{"compound": "PtSe2", "space_group": "R-3m", "system": "sheet, 2 layers", "method": "HSEsol", "theoretical band gap Eg [eV]": 1.39, "observed": "PtSe2 (layered 1T, P-3m1): band gap = 1.8 eV (monolayer, scanning tunneling spectroscopy)"}
{"compound": "Sc3PtZn3Si2", "space_group": "P-62m", "system": "(10-10) surface, 5.6 Å film", "method": "HSE12s", "theoretical band gap Eg [eV]": 0.00}
{"compound": "RbPt2Se3", "space_group": "R-3m", "method": "r2SCANh", "theoretical band gap Eg [eV]": 1.78}
{"compound": "MgSc₄PdCu₂", "space_group": "R3̄m, no. 166", "method": "HSE06", "theoretical band gap Eg [eV]": 0.00}